{"compound": "magnesium cadmium zinc selenide (Mg₂CdZnSe₄)", "space_group": "P4/mmm, tetragonal", "system": "-2.25% biaxial strain in the (110) plane", "method": "SevenNet-0 (machine-learned potential)", "volume [Å³ per atom]": 20.9}
{"compound": "WMnPAs", "space_group": "P3m1, trigonal", "method": "GGA-PBEsol", "remark": "not the ground state", "volume [Å³ per atom]": 14.1}
{"compound": "W3NbS7Se", "space_group": "P3m1", "system": "+2% biaxial strain in the (0001) plane", "method": "PBE+D3(BJ)", "volume [Å³ per atom]": 18.6}
{"compound": "zinc tin oxide (ZnSnO₂)", "space_group": "P4mm, tetragonal", "system": "at 2 GPa", "method": "r²SCAN+rVV10", "volume [Å³ per atom]": 15.5}
{"compound": "hafnium zirconium titanium nitride (HfZrTiN₃)", "space_group": "P3m1, trigonal", "system": "-1.5% biaxial strain in the (0001) plane", "method": "PET-MAD-S 1.6 (machine-learned potential)", "volume [Å³ per atom]": 11.0}
{"compound": "Sn₅S₂SeTe₂", "space_group": "I4mm, tetragonal", "method": "GGA-PBE", "volume [Å³ per atom]": 29.7}
{"compound": "monoclinic GeP", "space_group": "C2/m, monoclinic", "method": "DFT-LDA", "volume [Å³ per atom]": 19.2, "experimental value": "volume 20.75 Å³/atom (90 K, diffraction)"}
{"compound": "sodium scandium zinc nitride (NaScZn₄N₄)", "space_group": "P2/m, monoclinic", "method": "PET-OMat-S (machine-learned potential)", "volume [Å³ per atom]": 11.8}